Computed values

Formula, Symmetry, Case, Functional, Remark, Calculated energy gap [eV], measured
Sr₃Zn₂P₄, #12, -, DFT-HSE06, -, 0.22, -
delafossite CuFeO₂, #166, -, DFT-HSE06, -, 1.61, band gap 1.15 eV (optical)
rock-salt LaBi, -, no spin, DFT-r2SCAN, -, 0.00, "LaBi (NaCl type, Fm-3m): band gap 0 eV (a metal, no gap)"
Y₅Te₄I, #87, -, r2SCAN+rVV10, -, 0.00, -
Sn3W(PO4)6, R3, -, DFT-HSE06, -, 4.20, -
IrN2, P21/c, -, DFT-HSE06, -, 1.15, -
Ba₂P₇Br, #11, -, TASK, -, 2.19, -
Pt3Si2, Cmcm, -, DFT-r2SCAN, -, 0.00, -
Bi₃Mo₂SbO₁₂, #1, -, DFT-HSE06, -, 2.83, -
AlSiTe₃, #162, -, DD-r2SCANH with spin-orbit coupling, -, 1.66, -
Bi4O7, P-1, -, DFT-HSE06, -, 2.18, "band gap 1.82 eV (powder, UV-vis diffuse reflectance)"
baddeleyite-type NbON, P21/c, -, DFT-HSE06, -, 2.69, "NbON (P21/c): optical gap 2.1 eV (at an unstated temperature, on a film)"
La₃AsS₆, #36, -, DFT-HSE06, -, 2.63, -
La₂Hf₂O₇ pyrochlore, -, -, DFT-HSE06, -, 5.95, "La2Hf2O7 (pyrochlore, Fd-3m): optical gap 5.55 eV (film, indirect, annealed at 950 C, transmittance Tauc plot)"
Lu₂Zr₂O₇, #12, -, DD-RSH-CAM with spin-orbit coupling, -, 7.42, -
CdGeP₂ chalcopyrite, -, -, evGW0, -, 1.73, band gap 1.8 eV (0 K)
liberite (Li₂BeSiO₄), -, -, DFT-HSE06, -, 8.04, -
AgCrF₆, #2, -, DFT-HSE06, -, 2.36, -
CdIn₄As₄Se, #8, -, DFT-HSE06, -, 0.58, -
CrO₂, #62, -, DFT-r2SCAN, -, 0.00, -
orthorhombic SnSe, #62, -, HSE06 with spin-orbit coupling, -, 1.01, "band gap 0.94 eV (orthorhombic Pnma layered, powder, 300 K, diffuse reflectance)"
pyrochlore Y₂Hf₂O₇, -, -, DD-r2SCANH with spin-orbit coupling, -, 5.73, -
Pr₄Ge₂Cl₃, #164, -, rev-vdW-DF2, 4f levels left out, 0.00, -
ScInTe₃, #62, -, DD-RSH-CAM with spin-orbit coupling, -, 1.17, -
Sn₄GeTe₄Se, #160, -, HSE06+D3, -, 0.27, -
LiNdCl₄, #88, -, DFT-HSE06, 4f levels left out, 5.96, -
CaGa₂GeN₄, #121, -, DFT-HSE06, -, 2.88, -
In₃GaP₄, #215, -, G0W0 with spin-orbit coupling, -, 1.65, "In0.75Ga0.25P (P63mc): band gap 1.6 eV (nanostructure, 10 K, photoluminescence assigned to band-to-band emission)"
KSeH, R3m, -, HSE06+D3, -, 3.86, -
SnAsN3, P21, -, DFT-HSE06, -, 2.96, -
ErPdSb, #216, -, DFT-HSE06, 4f levels left out, 0.43, "band gap 0.28 eV (polycrystal, Arrhenius slope of high-temperature resistivity)"
GaS, #160, -, DFT-HSE06, -, 2.36, "GaS (3-layer polytype, R3m): band gap 2.53 eV (nanostructure, optical)"